DFT results

Crystal & Symmetry & Functional & Result & experiment \\
\hline
cubic ordered Ta$_{3}$Ge$_{0.5}$Si$_{0.5}$ & No. 200 & MACE-MPA-0 (machine-learned potential) & isotropic shear modulus μ (Hill approximation) 102.5 GPa; VRH Young's modulus 269.3 GPa; c$_{11}$ 405.0 GPa; c$_{12}$ 159.3 GPa; c$_{44}$ 90.78 GPa; Poisson's ratio from the Hill-averaged bulk and shear moduli 0.314 & - \\
tetragonal Pb$_{4}$NbSc & No. 97 & PET-OMat-S (machine-learned potential) & isotropic shear modulus μ (Hill approximation) 25.21 GPa; VRH Young's modulus 65.73 GPa; c$_{11}$ 86.70 GPa; c$_{12}$ 55.35 GPa; c$_{13}$ 30.96 GPa; c$_{33}$ 95.38 GPa & - \\
monoclinic GaFe$_{2}$Sb & No. 4 & SevenNet-0 (machine-learned potential) & isotropic shear modulus μ (Hill approximation) 27.85 GPa; VRH Young's modulus 77.77 GPa; Poisson's ratio from the Hill-averaged bulk and shear moduli 0.396; polycrystalline P-wave velocity 4.325 km s⁻¹; polycrystalline transverse sound velocity 1.793 km s⁻¹; θ$_{D}$ from elastic constants 247.5 K & - \\
rhombohedral AlInO$_{3}$ & No. 161 & SevenNet-l3i5 (machine-learned potential) & isotropic shear modulus μ (Hill approximation) 91.92 GPa; VRH Young's modulus 233.1 GPa; c$_{11}$ 346.6 GPa; c$_{12}$ 144.8 GPa; c$_{13}$ 82.43 GPa; c$_{33}$ 238.7 GPa & - \\
cubic K & No. 225 & PET-OMAD-S (machine-learned potential) & isotropic shear modulus μ (Hill approximation) 1.09 GPa; VRH Young's modulus 2.95 GPa; energy relative to bcc -1.24 meV per atom; Poisson's ratio from the Hill-averaged bulk and shear moduli 0.346 & K (Im-3m): Young's modulus 3.4 GPa; K (bcc, Im-3m): Poisson's ratio 0.35 (298 K, annealed); K (phase not stated): shear modulus 1.3 GPa (90 K, low reliability) \\
tetragonal ZnSnPF & No. 123 & CHGNet 0.3.0 (machine-learned potential) & isotropic shear modulus μ (Hill approximation) 19.77 GPa; VRH Young's modulus 54.49 GPa; c$_{11}$ 91.74 GPa; c$_{12}$ 77.24 GPa; c$_{13}$ 40.93 GPa; c$_{33}$ 173.9 GPa & - \\
cubic SnMg$_{2}$ & - & r2SCAN & isotropic shear modulus μ (Hill approximation) 35.41 GPa; VRH Young's modulus 84.69 GPa; c$_{11}$ 87.11 GPa; c$_{12}$ 26.10 GPa; c$_{44}$ 39.11 GPa; Poisson's ratio from the Hill-averaged bulk and shear moduli 0.196 & shear modulus 34.2 GPa (Voigt average from measured stiffnesses), C11 82.4 GPa, C12 20.8 GPa, C44 36.6 GPa (sound velocities) \\
tetragonal ordered Ba$_{0.5}$Ca$_{0.5}$HfO$_{3}$ & No. 123 & SevenNet-l3i5 (machine-learned potential) & isotropic shear modulus μ (Hill approximation) 88.22 GPa; VRH Young's modulus 224.0 GPa; c$_{11}$ 326.1 GPa; c$_{12}$ 83.61 GPa; c$_{13}$ 77.74 GPa; c$_{33}$ 329.6 GPa & - \\
rhombohedral Y$_{4}$GaN$_{5}$ & No. 160 & PET-OMat-S (machine-learned potential) & isotropic shear modulus μ (Hill approximation) 31.60 GPa; VRH Young's modulus 86.57 GPa; c$_{11}$ 163.4 GPa; c$_{12}$ 88.17 GPa; c$_{13}$ 73.67 GPa; c$_{33}$ 200.6 GPa & - \\
AlIn2GaAs2Bi2 & Pmm2 & PBEsol & isotropic shear modulus μ (Hill approximation) 22.05 GPa; VRH Young's modulus 57.41 GPa; Poisson's ratio from the Hill-averaged bulk and shear moduli 0.302; polycrystalline P-wave velocity 3.531 km s⁻¹; polycrystalline transverse sound velocity 1.882 km s⁻¹; θ$_{D}$ from elastic constants 201.9 K & - \\
CuAu-ordered InGaSb2 & P-4m2 & SevenNet-l3i5 (machine-learned potential) & isotropic shear modulus μ (Hill approximation) 14.84 GPa; VRH Young's modulus 38.64 GPa; ΔE (vs. P3m1 phase) -9.42 meV per atom; Poisson's ratio from the Hill-averaged bulk and shear moduli 0.302; H$_{V}$ (empirical estimate) 2.241 GPa; polycrystalline P-wave velocity 3.121 km s⁻¹ & - \\
rhombohedral Zn$_{2}$AuPdGe$_{2}$ & No. 160 & PET-OMat-S (machine-learned potential) & isotropic shear modulus μ (Hill approximation) 9.35 GPa; VRH Young's modulus 27.09 GPa; c$_{11}$ 105.1 GPa; c$_{12}$ 81.84 GPa; c$_{13}$ 78.08 GPa; c$_{33}$ 110.9 GPa & - \\
hexagonal Mo$_{2}$WN$_{3}$ & No. 194 & SevenNet-0 (machine-learned potential) & isotropic shear modulus μ (Hill approximation) 130.5 GPa; VRH Young's modulus 350.1 GPa; ΔE vs. P$\bar{6}$m2 order -1.961 meV per atom; Poisson's ratio from the Hill-averaged bulk and shear moduli 0.341; polycrystalline P-wave velocity 6.931 km s⁻¹; polycrystalline transverse sound velocity 3.401 km s⁻¹ & - \\
CSi5 & P3m1 & GFN1-xTB (tight binding) & isotropic shear modulus μ (Hill approximation) 44.20 GPa; VRH Young's modulus 114.3 GPa; c$_{11}$ 137.2 GPa; c$_{12}$ 69.81 GPa; c$_{13}$ 51.60 GPa; c$_{33}$ 215.4 GPa & - \\
monoclinic CoMnB$_{2}$ & No. 11 & SevenNet-l3i5 (machine-learned potential) & isotropic shear modulus μ (Hill approximation) 109.1 GPa; VRH Young's modulus 287.9 GPa; Poisson's ratio from the Hill-averaged bulk and shear moduli 0.319; polycrystalline P-wave velocity 7.662 km s⁻¹; polycrystalline transverse sound velocity 3.949 km s⁻¹; θ$_{D}$ from elastic constants 657.1 K & - \\
monoclinic ScLaO$_{3}$ & No. 11 & MACE-MPA-0 (machine-learned potential) & isotropic shear modulus μ (Hill approximation) 43.82 GPa; VRH Young's modulus 114.1 GPa; Poisson's ratio from the Hill-averaged bulk and shear moduli 0.302; polycrystalline P-wave velocity 5.710 km s⁻¹; polycrystalline transverse sound velocity 3.043 km s⁻¹; θ$_{D}$ from elastic constants 399.4 K & - \\
orthorhombic TiW$_{3}$Si$_{8}$ & No. 71 & PET-OMat-S (machine-learned potential) & isotropic shear modulus μ (Hill approximation) 143.4 GPa; VRH Young's modulus 345.7 GPa & - \\
K2NiF4-type ZrBa$_{2}$O$_{4}$ & - & rigid-ion Morse (force field) & isotropic shear modulus μ (Hill approximation) 54.81 GPa; VRH Young's modulus 141.2 GPa; c$_{11}$ 263.5 GPa; c$_{12}$ 53.23 GPa; c$_{13}$ 46.27 GPa; c$_{33}$ 193.6 GPa & - \\
cubic Hf$_{3}$As$_{4}$ & No. 220 & PET-OMat-S (machine-learned potential) & isotropic shear modulus μ (Hill approximation) 50.35 GPa; VRH Young's modulus 132.5 GPa; c$_{11}$ 199.1 GPa; c$_{12}$ 80.64 GPa; c$_{44}$ 45.18 GPa; Poisson's ratio from the Hill-averaged bulk and shear moduli 0.316 & - \\
tetragonal ZnSe & No. 136 & PET-OMat-S (machine-learned potential) & isotropic shear modulus μ (Hill approximation) 19.42 GPa; VRH Young's modulus 51.76 GPa; c$_{11}$ 67.80 GPa; c$_{12}$ 42.38 GPa; c$_{13}$ 36.52 GPa; c$_{33}$ 103.0 GPa & ZnSe (F-43m): shear modulus 29.1 GPa, Young's modulus 70.3 GPa \\
cubic PdPtV$_{6}$ & No. 200 & MACE-MPA-0 (machine-learned potential) & isotropic shear modulus μ (Hill approximation) 74.68 GPa; VRH Young's modulus 196.6 GPa; c$_{11}$ 290.1 GPa; c$_{12}$ 122.3 GPa; c$_{44}$ 69.11 GPa & - \\
orthorhombic ordered Cd$_{0.5}$Hg$_{0.5}$S$_{0.5}$Te$_{0.5}$ & No. 25 & Stillinger-Weber (force field) & isotropic shear modulus μ (Hill approximation) 20.83 GPa; VRH Young's modulus 54.70 GPa; Poisson's ratio from the Hill-averaged bulk and shear moduli 0.313; polycrystalline P-wave velocity 3.366 km s⁻¹; polycrystalline transverse sound velocity 1.755 km s⁻¹; θ$_{D}$ from elastic constants 190.2 K & - \\
monoclinic LuScF$_{6}$ & No. 10 & PBEsol & isotropic shear modulus μ (Hill approximation) 43.96 GPa; VRH Young's modulus 114.8 GPa; Poisson's ratio from the Hill-averaged bulk and shear moduli 0.306; polycrystalline P-wave velocity 5.393 km s⁻¹; polycrystalline transverse sound velocity 2.853 km s⁻¹; θ$_{D}$ from elastic constants 405.5 K & - \\
monoclinic RuSrO$_{3}$ & No. 12 & MACE-MPA-0 (machine-learned potential) & isotropic shear modulus μ (Hill approximation) 16.46 GPa; VRH Young's modulus 47.12 GPa; Poisson's ratio from the Hill-averaged bulk and shear moduli 0.431; polycrystalline P-wave velocity 4.797 km s⁻¹; polycrystalline transverse sound velocity 1.665 km s⁻¹; θ$_{D}$ from elastic constants 238.2 K & RuSrO3 (Pnma): shear modulus 60.1 GPa (sound velocities), Young's modulus 161 GPa (sound velocities), Poisson's ratio 0.343 (polycrystal, 97% dense, ultrasonic pulse-echo), longitudinal speed of sound 6.31 km/s (at 97% of the theoretical density, at room temperature, by ultrasonic pulse-echo, on a sintered polycrystal), transverse speed of sound 3.083 km/s (polycrystal, 295 K, experimental column of Table IV), Debye temperature 448 K (polycrystal, from elastic constants, speeds of sound) \\